With rev-vdW-DF2, we obtain for trigonal boron monoselenide (space group P3̄m1) (remark: without LO-TO splitting) a top zone-centre optical mode of 1027 cm^-1. With DFT-r2SCAN, we obtain for monoclinic Al₂NaS₃I (space group Cm) (cell parameters taken from AgAl₂S₃I) (remark: without LO-TO splitting) a top zone-centre optical mode of 486 cm^-1. Calculations on tetragonal Al₅In (space group P4/mmm) with DFT-HSE06 (remark: without LO-TO splitting) yield a top zone-centre optical mode of 312 cm^-1. Calculations on tetragonal Ir₅TiP (space group P4/mmm) with DFT-r2SCAN (remark: without LO-TO splitting) yield a top zone-centre optical mode of 360 cm^-1. Calculations on Sn2Ge5C (space group Cmm2) (+1.6% biaxial strain in the (100) plane) with PET-OMat-S (machine-learned potential) (remark: without LO-TO splitting) yield a top zone-centre optical mode of 443 cm^-1. Calculations on monoclinic RuW₂Ta₂ (space group C2/m) with PET-MAD-S 1.6 (machine-learned potential) (remark: without LO-TO splitting) yield a top zone-centre optical mode of 185 cm^-1. With MACE-MPA-0 (machine-learned potential), we obtain for monoclinic Ga₂PtRh₃ (space group P2/m) (+1% biaxial strain parallel to (001)) (remark: without LO-TO splitting) a top zone-centre optical mode of 218 cm^-1. With DFT-r2SCAN, we obtain for tetragonal SrBaTe₂ (space group P4/mmm) (remark: without LO-TO splitting) a top zone-centre optical mode of 118 cm^-1. Calculations on trigonal Al₃GaN₃As (space group P3m1) with rVV10 (remark: without LO-TO splitting) yield a top zone-centre optical mode of 758 cm^-1. Calculations on hexagonal In₂Ni₃Ge (space group P6/mmm) (-2.4% (112̄0) biaxial strain, out-of-plane dimension fixed) with DFT-r2SCAN (remark: without LO-TO splitting) yield a top zone-centre optical mode of 332 cm^-1. Calculations on Y3Sc2Ga2N7 (space group R-3m) with DFT-r2SCAN (remark: without LO-TO splitting) yield a top zone-centre optical mode of 636 cm^-1. With PET-OMat-S (machine-learned potential), we obtain for rhombohedral In₃B₄P₄As₃ (space group R3m) (remark: without LO-TO splitting) a top zone-centre optical mode of 745 cm^-1. Calculations on orthorhombic SnAl₃Ta₂ (space group Fmmm) with optB88-vdW (remark: without LO-TO splitting) yield a top zone-centre optical mode of 344 cm^-1. In the lab, unstrained GdVO4 (I41/a) shows a highest zone-centre phonon of 830 cm⁻¹ (Raman). With DFT-PBEsol, we obtain for GdVO4 (space group P4/nbm) (-3% uniaxial strain along [110], other dimensions held) (remark: without LO-TO splitting) a top zone-centre optical mode of 812 cm^-1. Calculations on orthorhombic SnSr₃Se₄ (space group Cmmm) with PET-OMAD-S (machine-learned potential) (remark: without LO-TO splitting) yield a top zone-centre optical mode of 162 cm^-1. With GFN1-xTB (tight binding), we obtain for rhombohedral In₅NP₂As₂ (space group R3m) (-1.6% biaxial strain parallel to (0001)) (remark: without LO-TO splitting) a top zone-centre optical mode of 445 cm^-1. Experiment gives ZnGa2O4 (Fd-3m) a highest zone-centre phonon of 714 cm⁻¹ (Raman). Calculations on spinel zinc gallium oxide (space group Fd3̄m) with AM05 (remark: without LO-TO splitting) yield a top zone-centre optical mode of 695 cm^-1. Calculations on MgCd5Te6 (space group C222) (+4.5% shear strain between [010] and [001]) with DFT-HSE06 (remark: without LO-TO splitting) yield a top zone-centre optical mode of 248 cm^-1. Calculations on orthorhombic SnZnCu₂S₂Te₂ (space group Fmm2) with PET-OMat-S (machine-learned potential) (remark: without LO-TO splitting) yield a top zone-centre optical mode of 268 cm^-1. Calculations on rhombohedral PbLiSeI (space group R3m) with DFT-PBEsol (remark: without LO-TO splitting) yield a top zone-centre optical mode of 224 cm^-1. With DFT-r2SCAN, we obtain for monoclinic Zn₃CdSe₂Te₂ (space group Pm) (-3.6% biaxial strain parallel to (010)) (remark: without LO-TO splitting) a top zone-centre optical mode of 226 cm^-1. With DFT-PBEsol, we obtain for tetragonal Ag₂Ni (space group I4/mmm) (remark: without LO-TO splitting) a top zone-centre optical mode of 219 cm^-1. With r²SCAN+D3(BJ)-ATM, we obtain for cubic double perovskite strontium aluminum niobate (under uniaxial strain of +1.6% in the [110] direction) (remark: without LO-TO splitting) a top zone-centre optical mode of 847 cm^-1. With SOGGA, we obtain for trigonal Zn₂NaKP₂ (space group P3̄m1) (remark: without LO-TO splitting) a top zone-centre optical mode of 340 cm^-1.